Computed values

| formula | symmetry | theory | result | measured |
|---|---|---|---|---|
| orthorhombic Ga2AlN3 | Imm2 | PBEsol+D3 | calculated minimum direct band gap 2.532 eV | Ga2AlN3 (alloy, P63mc): band gap 4.09 eV (film, photoluminescence peak) |
| rhombohedral ordered MgGe0.5Sn0.5O3 | R3 | SevenNet-0+D3(BJ) (machine-learned potential) | volume per atom 10.7 Å³ per atom | - |